Crystal & Symmetry & Case & Method & Volume per atom [Å³/atom] & measured \\
\hline
Ti2N2Se & Cmc21 & - & SevenNet-l3i5+D3(BJ) (machine-learned potential) & 17.0 & - \\
ordered Zn0.5Hg0.5S & P-4m2 & [100] axis strained uniaxially by +0.75% & Stillinger-Weber (force field) & 22.4 & - \\
gallium telluride (GaTe) & Pm-3m & - & MACE-MPA-0 (machine-learned potential) & 24.5 & GaTe (C2/m): volume = 29.94 Å³/atom (diffraction) \\
Sn4S5Se3 & R3m & -2.25% uniaxial strain along [1-100] & DFT (LDA) & 23.3 & - \\
intermetallic TiZnGa2 & P4/mmm & [001] axis strained uniaxially by +1% & DFT (PBE) & 15.4 & - \\
half-Heusler ScNiBi & F-43m & - & DFT (r2SCAN) & 20.0 & - \\
HfSiO4 & Cmmm & - & SCAN & 10.0 & HfSiO4 (I41/amd): volume = 10.73 Å³/atom (diffraction) \\
gallium aluminum nitride (Ga2AlN3) & P3m1 & P3m1-ordered, unlike-pair fraction 33% & DFT (PBEsol) & 11.1 & - \\
Hg4SSeTe2 & P3m1 & +0.8% uniaxial strain along [0001] & DFT (PBE) & 33.0 & - \\
praseodymium titanium aluminum oxide (Pr2TiAlO6) & R-3 & - & DFT (PBE) & 11.5 & - \\
chalcopyrite AgGaS2 & - & - & DFT (PBE) & 22.1 & volume = 21.30 Å³/atom (diffraction) \\
cadmium tin oxide (CdSn2O5) & Cmcm & - & DFT (PBE) & 14.7 & - \\
ordered Ta0.25Nb0.75Sb & Pmm2 & - & DFT (PBEsol) & 21.0 & - \\
gadolinium silver sulfide (GdAgS2) & R3m & -1.2% isotropic strain within the (0001) plane & DFT (PBE) & 26.8 & unstrained GdAgS2 (P21): volume = 22.65 Å³/atom (diffraction) \\
GeSn2N4 & I-42d & under 8 GPa & PET-OMat-S (machine-learned potential) & 12.4 & - \\
Hf3ZrS5Se3 & Cm & -1% isotropic strain within the (100) plane & PBE+D3(BJ) & 22.4 & - \\
BaSnTi2O6 & P4mm & - & DFT (PBE) & 13.9 & - \\
ordered Sn0.5Si0.5O2 & Pc & [010] axis strained uniaxially by +1% & DFT (PBEsol) & 17.4 & - \\
CdZnS2 & R3m & -3% biaxial strain in the (0001) plane & optB88-vdW & 22.4 & - \\
magnesium copper oxide (Mg6CuO7) & R-3m & - & DFT (PBEsol) & 9.4 & - \\
Ge2SnSe2Te & Imm2 & - & DFT (PBEsol) & 24.9 & - \\
WMoP2I2 & Pmc21 & under 4 GPa & rev-vdW-DF2 & 20.6 & - \\
MgGeO3 & R32 & - & DFT (PBE) & 10.0 & MgGeO3 (C2/c): volume = 10.88 Å³/atom (293 K, diffraction) \\
NbW3S7Se & Cm & [100] axis strained uniaxially by -1% & GFN1-xTB (tight binding) & 16.9 & - \\
AlSb & F-43m & - & MACE-MPA-0 (machine-learned potential) & 29.9 & volume = 28.86 Å³/atom (diffraction) \\
InGaNSb & P3m1 & -3% isotropic strain within the (0001) plane & DFT (PBEsol) & 20.7 & - \\
MgMnGe & P4/nmm & -0.75% uniaxial strain along [001] & DFT (PBE) & 16.3 & unstrained MgMnGe (P4/nmm): volume = 17.14 Å³/atom (diffraction) \\
magnesium zirconium titanium oxide (Mg4ZrTiO8) & C2/m & - & DFT (PBE) & 11.7 & - \\
tin oxide (SnO2) & C2/c & - & PET-OMAD-S+D3(BJ) (machine-learned potential) & 14.8 & SnO2 (P42/mnm): volume = 11.92 Å³/atom (diffraction) \\
tungsten molybdenum carbide (WMo6C7) & Cm & - & PET-OMat-S (machine-learned potential) & 10.4 & - \\
HfSiC2 & Cm & - & DFT (PBEsol) & 13.1 & - \\
Ru & Fm-3m & - & DFT (PBE) & 13.8 & Ru (P63/mmc): volume = 13.57 Å³/atom (diffraction) \\